First-principles data

In7GaSe4S4 (space group #156), -3% equibiaxial strain in (0001) by rev-vdW-DF2 -> volume 26.6 Å^3/atom
body-centered cubic niobium by HSE06 -> density of electronic states g(E) within roughly 0.2 eV on either side of the Fermi level 1.246 states/eV per atom, mean magnitude of the group velocity on the Fermi surface 6.733 10⁵ m/s
cuprous oxide (space group #225) by SevenNet-0 (machine-learned potential) (remark: doubtful: the cell is unstable against strain in DFT) -> single-crystal elastic constant C11 190.7 GPa, single-crystal elastic constant C12 105.5 GPa, single-crystal elastic constant C44 -1.08 GPa
Cr4ZrSe8 (space group P-3m1), spins ferromagnetic by PBEsol -> lattice parameter a 7.095 Å, c-axis length 5.792 Å, ρ_calc 6.122 g/cc, average nearest-neighbour interatomic distance 2.513 Å
MnCo3 (space group #194) by PBEsol (remark: doubtful) -> volume 10.2 Å^3/atom
Cs4CdSc2Cl12 (space group #166) by PBEsol -> computed energy gap 3.67 eV
C10Br8N2 (space group #14), at 3 gigapascals by r2SCAN+D3(BJ)-ATM -> CBM effective mass 1.68 m₀
BaLi2Si (space group P63/mmc) by PET-OMAD-S (machine-learned potential) -> volume 23.8 Å^3/atom [experimental value: BaLi2Si (Pmmn): volume 25.00 Å³/atom (diffraction)]
B31 nickel monosilicide by OFR2 -> density of electronic states g(E) within roughly 0.2 eV on either side of the Fermi level 0.276 states/eV per atom
K2SrCd2Te4 (space group C2/m), -2.4% biaxial strain in the (010) plane by HSE06 -> volume 35.7 Å^3/atom
CrNi6Sb (space group P4/mmm), -1.6% uniaxial strain along [110] by PBEsol -> lattice parameter a 3.574 Å, c-axis length 7.203 Å, ρ_calc 9.494 g/cc, average nearest-neighbour interatomic distance 2.470 Å, shortest bond length from Sb to its first coordination sphere 2.505 Å, maximum first-shell bond length around antimony 2.617 Å
HfSn3S4Se2Te2 (space group Cm) by HSE06+D3(BJ) -> density of electronic states g(E) within roughly 0.4 eV on either side of the Fermi level 0.132 states/eV per atom